DFT results

crystal	space group	case	theory	remark	result	experimental value
Co2GaGe	Fm-3m	-	DFT (PBEsol)	-	density of states within about 0.4 eV of the Fermi level 0.543 states/eV per atom; spin polarisation near the Fermi level 8.21 %; largest spin moment on one atom 0.615 μB	-
NbWS₄	R3̄m, #166	1/1 superlattice	DFT-LDA	doubtful: it includes the strain energy of another functional's geometry	formation energy -1.04 eV/atom	-
Hf₂Ni₈AgHg	Pmn2₁, #31	2/2 superlattice	DFT (PBEsol)	-	density of states within about 0.4 eV of the Fermi level 0.721 states/eV per atom	-
GdZr2Pd2	I4/mmm	-	DFT (PBEsol)	-	net magnetic moment 1.47 μB/atom	-
Zn2SiGeP4	Pm	1 + 1 superlattice	DFT (r2SCAN)	-	density of states within about 0.4 eV of the Fermi level 0.112 states/eV per atom	-
AlGa	C2/m, #12	2/2 superlattice	DFT (r2SCAN)	-	mean distance from Ga to its 8 nearest neighbours 2.793 Å; mean distance from Al to its 8 nearest neighbours 2.771 Å	-
Pb₂Bi₂S₅	-	freestanding sheet, two stacked monolayers, same orientation, sulfur above deeper-lying sulfur	sX-LDA	doubtful: the run may have ended in a false, metastable or unconverged electronic or spin state	electron affinity 5.52 eV	-
wurtzite GaN	-	-	hybrid DFT (HSE06)	-	lattice constant a 3.184 Å; lattice constant c 5.179 Å; density 6.114 g/cm³; mean distance to the nearest neighbour 1.945 Å; mean distance from Ga to its 4 nearest neighbours 1.947 Å	a = 3.18, c = 5.166 Å (300 K), density 6.11 g/cm³
PdGa	Pm-3m	-	TM	-	volume 14.5 Å³/atom	PdGa (P213): volume 14.68 Å³/atom (295 K, diffraction)
Hf₂Ga	I4/mcm, #140	-	DFT (PBEsol)	-	formation energy -0.42 eV/atom	-
TaMoCoRh	Pmmm, #47	-	hybrid DFT (HSE06)	-	bulk modulus 268 GPa	-
BaPtGaSnGe	Amm2, #38	2/2 superlattice	DFT (r2SCAN)	-	theoretical band gap 0.00 eV	-
ZnInPO	Pmc21	-	DFT (r2SCAN)	-	formation energy -0.87 eV/atom	-
BaSrHgSn	P4/mmm, #123	1/1 superlattice	DFT (PBEsol)	-	volume 33.5 Å³/atom	-
ZrNbC	P-3m1	4 + 4 superlattice	SCAN+rVV10	-	density of states within about 0.4 eV of the Fermi level 0.653 states/eV per atom	-
Cu₂InAlS₂TeSe	P1, #1	1/1 superlattice	AM05	-	mean electron effective mass 0.13 m_e	-